Computed values

At the DFT-LDA level, the (001) surface of C49 TiSi2 (Cmcm) (5.3 Å film) shows a workfunction of 4.71 eV. In experiments on TiSi2 (Fddd), the work function is 3.95 eV.
According to DFT (PBEsol), Liᵢ⁰ in Cl3 Li1 Sn1 (R3c, No. 161) (30-atom cell, from the pure elements) (remark: doubtful: it includes the strain energy of another functional's geometry) has a defect formation enthalpy ΔHf of -0.64 eV.
According to r2SCAN0, Al1 Ga1 N6 Sc4 (C2/m, No. 12) has a computed Eg (direct) of 3.727 eV.
According to PBE+D3(BJ), As1 Mg3 Sb1 (C2/m, No. 12) has an electron effective mass of 0.22 m_e.
At the PBE+D3(BJ) level, Al_{Sb}⁰ in Al1 In3 N1 Sb3 (R3m, No. 160) (under +1.2% of biaxial strain in the (0001) plane (on the ordered crystal's own axes), 32-atom cell) shows a computed gap between the highest occupied and lowest unoccupied levels of 0.000 eV.
At the DFT (PBEsol) level, Ca1 Mo2 O8 Sr1 (I4̄, No. 82) (remark: doubtful: it includes the strain energy of another functional's geometry) shows a ΔHf of -2.62 eV per atom.
According to BLYP, ZrSn3S4Se4 (P3m1) has a computed largest eigenvalue gap in the neighborhood of the Fermi level of 0.203 eV and a computed gap between the highest occupied and lowest unoccupied levels of 0.203 eV.
At the DFT (PBE) level, the (100) face of Mg1 O3 Si1 (C2/m, No. 12) (18.8 Å film) shows an E_vac − E_CBM of 3.26 eV.
According to HSE06 hybrid DFT, the (010) surface of Sb4Se3Te3 (C2/m) (4.2 Å film) has an E_vac − E_CBM of 3.50 eV.
According to HSE06@PBE, the (010) face of Nb1 O5 Ta1 (P2₁/m, No. 11) (7.7 Å film) has a computed Eg of 4.39 eV.
At the r2SCAN meta-GGA level, Al2In2P2AsSb (Pm) shows a computed Eg of 0.81 eV.
According to DFT (PBEsol), Hf4 N6 Nb1 Zr1 (P3m1, No. 156) has a density of states within about 0.4 eV of the Fermi energy of 0.320 states/eV per atom.
At the r2SCAN+D3(BJ)-ATM level, Li2ClF (P4/mmm) (remark: doubtful: the cell and its end members may not have kept one structure) shows an energy of mixing ΔE_mix (reference states: LiF and LiCl, both in space group Fm3̄m) of 197.1 meV atom⁻¹.
At the r2SCAN meta-GGA level, the (010) face of Co1 Cu1 Ti2 (P2₁/m, No. 11) (4.5 Å film) shows a workfunction of 3.74 eV.
At the DFT (PBEsol) level, LiGaO2 (I41/amd) shows a lattice parameter a of 4.044 Å, a unit cell dimension c of 8.515 Å, a calculated density of 5.184 g/cm^3, a mean distance to the closest neighbouring atom of 1.970 Å and a shortest interatomic distance of 1.951 Å. In experiments on LiGaO2 (orthorhombic, Pna21), the density is 4.175 g/cm³.
According to DFT-LDA, the (001) face of orthorhombic YCrO₃ (7.8 Å film) (remark: not the ground state) has a total magnetic moment per atom of 0.60 μB per atom.
According to PBEsol+D3(BJ), the (110) surface of AlSb (F-43m) (4.4 Å film) has a valence band maximum below the vacuum level of 5.20 eV. When it is measured, the ionisation energy is 5.22 eV (single crystal, (110) face, 2e+17 carriers per cm³, 300 K, p-type, photoemission threshold).
According to SevenNet-0 (machine-learned potential), v_{Ta}⁰ (14-fold site) in Ta3 V1 (P2/m, No. 10) (under -0.8% of biaxial strain in the (001) plane ({211} on the underlying cubic axes), 32-atom cell, Ta-rich) has a defect formation enthalpy ΔHf of 2.10 eV.
According to DFT-LDA, the (110) surface of RhTaO4 (I41md) (9.5 Å film) has an E_vac − E_CBM of 6.38 eV.
At the DFT (PBEsol) level, NdB6 (Pm-3m) shows an atomic volume of 9.9 Å3/atom. In experiments on it, the volume is 10.05 Å³/atom (diffraction).
At the DFT (PBEsol) level, V_{Te}⁰ (site 3 of 4) in Mo3 S4 Te4 W1 (P3m1, No. 156) (36-atom cell, from the pure elements) (remark: doubtful: it includes the strain energy of another functional's geometry) shows a defect formation enthalpy ΔHf of 2.34 eV.
At the r2SCAN meta-GGA level, wulfenite (PbMoO₄) (I4₁/a, No. 88) shows an atomic volume of 15.0 Å3/atom. Experiment gives it a volume of 14.88 Å³/atom (diffraction).
At the DFT (PBE) level, the (110) face of zincblende GaAs (14.3 Å film) shows an E_vac − E_CBM of 4.13 eV. As measured, it has an electron affinity of 4.07 eV (single crystal, (110) face, photoelectric threshold minus gap).
At the DFT (PBEsol) level, Hf2ZrWO8 (P-4m2) shows a calculated density of 9.915 g/cm^3, a mean distance to the closest neighbouring atom of 2.078 Å, a lattice parameter a of 3.559 Å, a unit cell dimension c of 10.05 Å, an average distance d_avg from Hf to the 8 nearest atoms of 2.196 Å and an average distance d_avg from Zr to the 8 nearest atoms of 2.203 Å.